Compound & Symmetry & System & experiment & Method & Remark & Result \\
\hline
Ni2AsBr & No. 187 & - & - & SevenNet-0 (machine-learned potential) & doubtful: it relaxed to a cell whose proportions differ from the given one's by over 8% & E_f -0.13 eV per atom \\
Na2Au & No. 140 & - & volume = 25.31 Å³/atom (diffraction) & PBEsol & - & cell volume per atom 24.6 Å^3/atom \\
ScTiIr4 & No. 216 & - & - & PET-MAD-S 1.6 (machine-learned potential) & without LO-TO splitting & top zone-centre optical mode 291 cm-1 \\
Cr5PtNi4 & P4/mmm & - & - & SevenNet-0 (machine-learned potential) & - & C44 105.0 GPa; Poisson's ratio from the Hill-averaged bulk and shear moduli 0.367; polycrystalline P-wave velocity 5.916 km s⁻¹; aggregate shear-wave velocity VS 2.708 km s⁻¹; Debye temperature (elastic) 398.6 K \\
LiCrPBr & No. 156 & (0001) biaxial strain, ε = +3% & - & HSE06 & - & largest atomic spin magnetic moment 3.310 μB \\
MgNi3O4 & R-3m & +2.4% biaxial strain in the (11-20) plane, other dimensions held & - & rigid-ion Morse (force field) & - & energy relative to the unstrained structure 13.87 meV/atom; mean in-plane stress σ∥ (positive = tensile) 9.390 GPa \\
In2CO & No. 160 & - & - & PBE & without LO-TO splitting & top zone-centre optical mode 526 cm-1 \\
YScSn & I4/mmm & - & - & PET-OMat-S (machine-learned potential) & - & B0 61 GPa \\